compound, space group, case, functional, calculated energy gap [eV], experiment
trigonal GeSi2 (11-20), No. 156, "3.9 Å film, hydrogen-capped", r²SCAN, 2.4, -
cubic Cd4SeS3, No. 215, -, PBE+D3, 0.9, -
orthorhombic gallium aluminum arsenide (Ga2AlAs3), No. 44, -, r2SCAN+D3(BJ)-ATM, 1.6, -
Heusler LiAg2In (110), -, 9.4 Å film, GGA-PBE, 0.0, -
IrPtGe2, Pmn21, "(100) surface, 5.5 Å film", GGA-PBE, 0.0, -
MgZnCd2O4, Pm, -, WC, 0.5, -
cubic barium zirconium titanium oxide (Ba2ZrTiO6), No. 225, -, PBE0, 4.6, "Ba2ZrTiO6 (alloy, Pm-3m): band gap = 3.3 eV (diffuse reflectance)"
TlBiF4, P-421m, -, HSE06@PBE, 4.8, -
NiCo2Si6, P-3m1, -, GGA-PBEsol, 0.0, -
rhombohedral magnesium sulfide (MgS2), No. 166, "(11-20) slab, 10.0 Å film", r²SCAN, 1.4, -
hexagonal Ti2SiGe (11-20), No. 187, 7.0 Å film, GGA-PBEsol, 0.0, -
alpha-CsHF2, I4/mcm, -, PBE+D3(BJ), 6.5, -
zinc blende AlAs, No. 216, -, GGA-PBE, 1.5, band gap = 2.16 eV (298 K)
diamond cubic Si (111), No. 227, "15.7 Å film, hydrogen-capped", GGA-PBE, 0.9, "bulk Si (diamond structure, Fd-3m): band gap = 1.12 eV"
antifluorite Ca2Si (111), -, 8.3 Å film, GGA-PBE, 0.8, "bulk Ca2Si (Pnma): band gap = 0.9 eV (298 K, from conductivity slope or optical absorption edge, not stated which)"
orthorhombic intermetallic WMo (100), No. 65, 6.3 Å film, GGA-PBE, 0.0, -